crystal & space group & experimental value & theory & remark & E$_{form}$ [eV atom⁻¹] \\
\hline
monoclinic Mg$_2$Pt & C2/c & Mg2Pt (I4/mcm): formation enthalpy = -195.6 kJ/mol (powder, 298 K, solution calorimetry in tin) & PET-OMAD-S (machine-learned potential) & - & -0.6 \\
monoclinic Cl$_3$LiPb & Pm & - & r²SCAN & - & -1.6 \\
hexagonal Al$_3$AuCa$_3$Ge$_2$ & P-62m & - & optB88-vdW & doubtful: it includes the strain energy of another functional's geometry & -0.7 \\
Bi4Te4SeS & P2/m & - & r²SCAN & doubtful: it includes the strain energy of another functional's geometry & -0.3 \\
rhombohedral Al$_4$CoRu$_2$ & R-3m & - & HSE & - & -0.5 \\
Ta3NbN4O4 & P1 & - & MACE-MPA-0 (machine-learned potential) & - & -2.0 \\
hexagonal Al$_3$Ga$_2$PtSc$_3$ & P-62m & - & GGA-PBEsol & - & -0.9 \\
orthorhombic Hf$_2$Si$_6$Ti & C222 & - & r²SCAN & - & -0.5 \\
Cs2AuCl & Cmcm & - & r²SCAN & - & -1.3 \\
rhombohedral GeOTi$_2$ & R-3m & - & HSE & - & -1.4 \\
TaAu & P4/nmm & - & DFT-LDA & - & -0.1 \\
orthorhombic S$_4$SnTi & P222$_1$ & - & SOGGA & - & -0.6 \\
orthorhombic AsP$_2$TeY$_4$ & Cmmm & - & HSE & - & -1.8 \\
hexagonal CGeW$_2$ & P6$_3$/mmc & - & optB88-vdW & - & 0.2 \\
CrAl2ScN & P4/mmm & - & GGA-PBEsol & - & -0.1 \\
monoclinic Cd$_6$S$_4$SeTe & Cm & - & r2SCAN-L & - & -0.7 \\
orthorhombic Au$_3$NiSr$_2$Zn$_4$ & Amm2 & - & GGA-PBEsol & - & -0.4 \\
Hf2RuCu & Fm-3m & - & AM05 & - & -0.4 \\
Lu$_2$O$_7$Zr$_2$ pyrochlore & - & - & r²SCAN & - & -3.7 \\
rhombohedral Cu$_2$PdSr & R-3m & - & LDA+SOC & doubtful: it includes the strain energy of another functional's geometry & -0.2 \\
tetragonal AlB$_4$N$_5$ & I-4m2 & - & SG4 & - & -1.1 \\
orthorhombic HgSe$_4$TeZn$_4$ & Imm2 & - & PBEsol+D3(BJ) & - & -0.4 \\
orthorhombic ordered Cd$_{0.75}$Zn$_{0.25}$O & Cmmm & - & AM05 & - & -1.1 \\
monoclinic Ba$_2$S$_5$Sb$_2$ & P2$_1$/c & - & DFT-LDA & - & -1.2 \\